Calculated properties

Within CHGNet 0.3.0 (machine-learned potential), Ca3Hf3Cd2C2 (No. 115) is found to have a volume of 21.2 Å³ per atom.
WMoC (No. 30) (uniaxial strain ε = +3% along [100]) was studied in MACE-MPA-0 (machine-learned potential), where its volume equals 12.7 Å³ per atom.
Se (P3121) was studied in PET-OMAD-S+D3(BJ) (machine-learned potential), where its volume equals 22.4 Å³ per atom. When Se (P3121) is measured, the volume is 27.26 Å³/atom (diffraction).
Within Stillinger-Weber (force field), ordered HgS0.4Se0.6 (No. 119) is found to have a volume of 26.9 Å³ per atom.
PbHg3SeTe3 (No. 123) was studied in DFT-PBEsol, where its volume equals 27.7 Å³ per atom.
GeTiO4 (No. 187) was studied in DFT-PBEsol, where its volume equals 22.6 Å³ per atom.
AlB2P3 (No. 164) was studied in PBE+D3(BJ), where its volume equals 15.0 Å³ per atom.
LaFeO3 (No. 167) was studied in DFT-PBEsol, where its volume equals 11.2 Å³ per atom. In the lab, LaFeO3 (Pnma) shows a volume of 12.10 Å³/atom (50 K, diffraction).
Within DFT (LDA), Cr6ZnGeC2 (No. 123) is found to have a volume of 10.7 Å³ per atom.
In3GaTeSe3 (No. 156) (uniaxial strain ε = -3.6% along [1-100]) was studied in PBE+D3(BJ), where its volume equals 28.9 Å³ per atom.
TiBiFe2O6 (R3) was studied in PET-OMat-S (machine-learned potential) (remark: not the ground state), where its volume equals 12.2 Å³ per atom.
Within DFT-PBEsol, CaCeFe2O6 (No. 155) is found to have a volume of 10.6 Å³ per atom.
Within DFT (LDA), MoWSe4 (P-6m2) is found to have a volume of 19.6 Å³ per atom.
Within SevenNet-0 (machine-learned potential), anatase-type SnO2 (No. 141) is found to have a volume of 14.2 Å³ per atom. Measurements on SnO2 (P42/mnm) find a volume of 11.92 Å³/atom (diffraction).
ordered Cd0.5Zn0.5Te (No. 115) (uniaxial strain ε = -0.8% along [001]) was studied in DFT-PBE, where its volume equals 32.7 Å³ per atom.
HfGeTiSiO8 (No. 119) was studied in BLYP, where its volume equals 11.7 Å³ per atom.
Within LAK, ordered Si0.5Sn0.5 (No. 160) is found to have a volume of 28.4 Å³ per atom.
Within SevenNet-0 (machine-learned potential), Ru11Rh (No. 25) is found to have a volume of 14.1 Å³ per atom.
Within PET-OMAD-S (machine-learned potential), wurtzite GaN (P63mc) (+3% biaxial strain in the (0001) plane) is found to have a volume of 11.9 Å³ per atom. In experiments on unstrained GaN (P63mc), the volume is 11.52 Å³/atom (diffraction).
Within DFT-PBE, InAl2N3 (Cmc21) is found to have a volume of 12.2 Å³ per atom.
Within MS2, V2ReRu (No. 225) is found to have a volume of 13.4 Å³ per atom.
PdPt3SiGe3 (No. 6) was studied in DFT-PBEsol, where its volume equals 15.8 Å³ per atom.
Within DFT-PBEsol, NaTiNBr (No. 160) (-1.5% (0001) biaxial strain) is found to have a volume of 15.5 Å³ per atom.
Within DFT-PBE, In3Ga3WO12 (No. 146) (+2% (0001) biaxial strain) is found to have a volume of 12.1 Å³ per atom.